* Pd-Au-Ag compound Pd9Au2Ag [#123], point defect Co(Au), substituted fraction x = 1/4: r2SCAN density of states within about 0.4 eV of the Fermi energy 0.958 states/eV per atom, spin polarization P close to the Fermi level -17.89 %, max. atomic spin moment ms 2.422 Bohr magnetons
* tin selenide (SnSe) [#139]: r2SCAN cell volume per atom 29.7 Å3/atom; vs experiment: SnSe (Fm-3m): volume 27.27 Å³/atom (diffraction)
* Ir4Rh3 [I4/mmm]: LDA calculated bandgap 0.00 eV
* Li2RaSiS4 [#121], (100)-oriented surface, slab thickness = 6.6 Å: r2SCAN electron affinity 2.80 eV